According to HSE06, ScNiP (F$\bar{4}$3m) has a calculated band gap of 0.90 eV.
At the PBE level, PbTiO$_3$ (Amm2) shows a calculated smallest direct gap of 2.320 eV.
According to LDA, h-BN (P63/mmc) (-1% biaxial strain in the (0001) plane) has an electron effective mass of 0.50 electron masses.
According to B3PW91, Cu$_2$AlGaO$_4$ (P$\bar{3}$m1) has a calculated band gap of 2.86 eV. In the lab, CuAl0.5Ga0.5O2 (alloy, R-3m) shows a band gap of 2.84 eV (optical absorption).
At the MACE-MPA-0 (machine-learned potential) level, CoNiAl (P3m1) (-2.25% biaxial strain in the (10-10) plane) shows an energy relative to the unstrained cell of 11.07 meV/atom and a mean in-plane stress, positive in tension of -6.751 GPa.
At the PBE+D3(BJ) level, Se (P3$_1$21) (-2.25% biaxial strain in the (0001) plane) shows a strain normal to the (0001) plane of 1.290 %.
According to PBEsol, La$_2$PdPtSi$_4$ (Amm2) has a density of states within about 0.2 eV of the Fermi level of 0.355 states/eV per atom.
According to PET-OMAD-S (machine-learned potential), a sheet of GaSbSe3 (+2% biaxial strain in its plane) has an energy relative to the unstrained cell of 6.409 meV/atom and a mean in-plane stress, positive in tension of 2.399 N/m.
According to PBE, LiPd$_2$Sb (Fm$\bar{3}$m) has a volume of 16.1 Å³ per atom.
According to PBEsol, TiV$_2$NbO$_8$ (C2/m) (+0.8% biaxial strain in the (010) plane) has a magnetic moment of 0.25 μB per atom.
According to GW (G0W0 from PBE), In2GaAlO6 (P-6m2) (-0.75% biaxial strain in the (0001) plane) has a calculated band gap of 3.59 eV.
According to PBEsol, FeHI (P6$_3$/mmc) (remark: not the ground state) has a magnetic moment of 0.89 μB per atom.
At the PBE+U level, Li$_8$MnO$_6$ (R$\bar{3}$) shows a largest spin moment on one atom of 3.150 μB.
At the GFN1-xTB (tight binding) level, B$_5$P$_3$As$_2$ (R3m) shows a lowest optical phonon at the zone centre (negative if imaginary) of 99.47 cm⁻¹.
At the PBE level, a 2D form of SnSSe shows a lowest optical phonon at the zone centre (negative if imaginary) of 126.6 cm⁻¹.
According to MACE-MPA-0 (machine-learned potential), Nb$_2$S$_5$ (I4/mmm) has a lowest optical phonon at the zone centre (negative if imaginary) of -94.29 cm⁻¹.
According to rev-vdW-DF2, WHf₂ReS₅Se₃ (No. 6) has a density of states within about 0.4 eV of the Fermi level of 0.411 states/eV per atom.
At the PBE+U level, Gd$_2$Rh$_9$B$_6$ (P6/mmm) shows a magnetic moment of 0.84 μB per atom.
At the PBEsol level, ScInN$_2$ (P$\bar{6}$m2) (+1.2% uniaxial strain along [0001]) shows a volume of 14.0 Å³ per atom.
At the PBEsol level, MgCdNF (P3m1) (at 3 GPa) shows a lattice constant a of 3.471 Å, a lattice constant c of 5.661 Å, a density of 4.773 g/cm³, a mean distance to the nearest neighbour of 2.025 Å, a shortest distance from N to its first shell of neighbours of 2.041 Å and a longest distance from N to its first shell of neighbours of 2.052 Å.
At the HSE06@PBE level, GaAl$_2$BN$_4$ (Pm) shows a calculated band gap of 4.02 eV.
At the PBEsol level, CdS (P6$_3$mc) shows a volume of 24.8 Å³ per atom. When CdS (F-43m) is measured, the volume is 24.81 Å³/atom (diffraction).
At the rev-vdW-DF2 level, YGe$_2$SbTe$_5$ (P3m1) (-0.75% biaxial strain in the (0001) plane) shows a lattice constant a of 4.243 Å, a lattice constant c of 17.32 Å, a density of 6.111 g/cm³, a mean distance to the nearest neighbour of 2.971 Å, a shortest distance from Sb to its first shell of neighbours of 2.981 Å and a longest distance from Sb to its first shell of neighbours of 3.265 Å.
At the PBE level, Mg$_3$CdN (Pm$\bar{3}$m) shows a density of states within about 0.2 eV of the Fermi level of 0.329 states/eV per atom, a Drude plasma energy (mean over directions) of 4.368 eV and a resistivity times mean free path, ρλ (mean over directions) of 17.74 10⁻¹⁶ Ω m².
According to PBEsol, NaMnH$_3$ (Pm$\bar{3}$m) (+0.75% biaxial strain in the (111) plane) (remark: not the ground state) has a magnetic moment of 0.00 μB per atom.
At the GFN1-xTB (tight binding) level, SiGe (R-3m) (+2% uniaxial strain along [11-20], other dimensions held) shows an energy relative to the unstrained cell of 3.606 meV/atom and a uniaxial stress, positive in tension of 2.467 GPa.
At the RPBE level, SrN$_2$ (I4/mmm) shows a density of states within about 0.2 eV of the Fermi level of 0.572 states/eV per atom and a mean Fermi velocity of 4.640 10⁵ m/s.
According to MACE-MPA-0 (machine-learned potential), β-Ta$_2$N has a formation energy of -0.91 eV per atom. In the lab, it shows a formation enthalpy of -270.7 kJ/mol (298.15 K, combustion bomb calorimetry).
At the rev-vdW-DF2 level, W₂SSeTe₂ (P3m1, #156) (remark: without LO-TO splitting) shows a highest zone-center phonon of 382 cm⁻¹.
At the r2SCAN level, CsKMgTe$_2$ (P$\bar{4}$m2) shows a volume of 41.9 Å³ per atom.
According to LDA, FeAlO$_3$ (R32) (at 6 GPa) has a largest spin moment on one atom of 3.785 μB.
According to SevenNet-0 (machine-learned potential), KBe$_2$BO$_3$F$_2$ (R32) (started as R32) has a formation energy of -2.87 eV per atom.